| Compound | Symmetry | System | measured | Functional | Result |
|---|---|---|---|---|---|
| NiCu | I4$_{1}$/amd, tetragonal | biaxially strained by +1.5% in the (001) plane | - | PBE | lattice constant a 3.628 Å; lattice constant c 6.931 Å; density 8.897 g/cm³; mean distance to the nearest neighbour 2.509 Å; shortest distance from Ni to its first shell of neighbours 2.509 Å; longest distance from Ni to its first shell of neighbours 2.566 Å |
| GeBiSbTe4 | P2 | - | - | PBE | lattice constant a 7.409 Å; lattice constant b 9.167 Å; lattice constant c 7.409 Å; density 6.391 g/cm³; mean distance to the nearest neighbour 2.884 Å; β of the conventional cell 109.3 ° |
| YAgGe | P-62m, hexagonal | -3% strain applied along the [11-20] axis | - | r²SCAN | lattice constant a 7.119 Å; lattice constant c 4.249 Å; density 7.333 g/cm³; mean distance to the nearest neighbour 2.767 Å; shortest distance from Ge to its first shell of neighbours 2.665 Å; longest distance from Ge to its first shell of neighbours 3.019 Å |
| Ni$_{4}$Ag$_{5}$Sn$_{3}$ | P3m1, trigonal | P = 6 GPa | - | PBEsol | lattice constant a 4.369 Å; lattice constant c 10.86 Å; density 10.46 g/cm³; mean distance to the nearest neighbour 2.589 Å; shortest distance from Ag to its first shell of neighbours 2.564 Å; longest distance from Ag to its first shell of neighbours 3.400 Å |
| La$_{2}$RuAlO$_{6}$ | P4/mmm, tetragonal | - | - | PBEsol | lattice constant a 3.853 Å; lattice constant c 7.692 Å; density 7.299 g/cm³; mean distance to the nearest neighbour 2.057 Å |
| Ba$_{2}$Si$_{3}$C | R32, rhombohedral | - | - | PBE | lattice constant a 8.859 Å; lattice constant c 13.82 Å; density 3.934 g/cm³; mean distance to the nearest neighbour 2.377 Å |
| SnPtS$_{3}$Se | Ima2, orthorhombic | - | - | r²SCAN | lattice constant a 7.523 Å; lattice constant b 10.23 Å; lattice constant c 7.195 Å; density 5.865 g/cm³; mean distance to the nearest neighbour 2.447 Å |
| rock-salt LiCl | Fm-3m, cubic | - | a = 5.13 Å (rock-salt (B1), 298 K), density = 2.07 g/cm³ (theoretical density) | PBEsol | lattice constant a 5.061 Å; density 2.172 g/cm³; mean distance to the nearest neighbour 2.530 Å |
| Pb3AsPO8 | R3m | at 4 GPa | - | LDA | lattice constant a 5.407 Å; lattice constant c 19.87 Å; density 8.473 g/cm³; mean distance to the nearest neighbour 1.800 Å; shortest distance from O to its first shell of neighbours 1.538 Å; longest distance from O to its first shell of neighbours 1.697 Å |
| BaSr$_{2}$Ti$_{3}$O$_{9}$ | Cmmm, orthorhombic | biaxially strained by -1% in the (001) plane | - | PBEsol | lattice constant a 5.503 Å; lattice constant b 16.48 Å; lattice constant c 3.951 Å; density 5.561 g/cm³; mean distance to the nearest neighbour 2.101 Å; shortest distance from Ba to its first shell of neighbours 2.751 Å |
| Ti$_{5}$V$_{3}$Si$_{8}$ | Cmmm, orthorhombic | - | - | r²SCAN | lattice constant a 8.458 Å; lattice constant b 14.96 Å; lattice constant c 3.495 Å; density 4.632 g/cm³; mean distance to the nearest neighbour 2.537 Å; shortest distance from Si to its first shell of neighbours 2.507 Å |
| diamond cubic Si | Fd-3m, cubic | - | a = 5.431 Å (crystalline), density = 2.33 g/cm³ (bulk) | r²SCAN | lattice constant a 5.444 Å; density 2.312 g/cm³; mean distance to the nearest neighbour 2.357 Å |
| Cu$_{2}$InGaO$_{4}$ | Pnnm, orthorhombic | - | - | PBE | lattice constant a 5.548 Å; lattice constant b 11.60 Å; lattice constant c 3.186 Å; density 6.082 g/cm³; mean distance to the nearest neighbour 1.920 Å; shortest distance from Cu to its first shell of neighbours 1.858 Å |
| NaYbSe2 | R-3m | -1% uniaxial strain along [1-100] | unstrained NaYbSe2 (phase I, rhombohedral, hexagonal axes, R-3m): a = 4.054, c = 20.746 Å (powder, synchrotron XRD) | PBE | lattice constant a 4.050 Å; lattice constant c 21.04 Å; density 5.863 g/cm³; mean distance to the nearest neighbour 2.875 Å; shortest distance from Yb to its first shell of neighbours 2.825 Å; longest distance from Yb to its first shell of neighbours 2.836 Å |
| K$_{4}$PbI$_{6}$ | Pbam, orthorhombic | +2% strain applied along the [001] axis | - | PBEsol | lattice constant a 9.877 Å; lattice constant b 19.83 Å; lattice constant c 4.600 Å; density 4.146 g/cm³; mean distance to the nearest neighbour 3.353 Å; shortest distance from Pb to its first shell of neighbours 3.215 Å |
| HoCoSn | Pnma | - | - | PBE | lattice constant a 7.237 Å; lattice constant b 4.581 Å; lattice constant c 7.302 Å |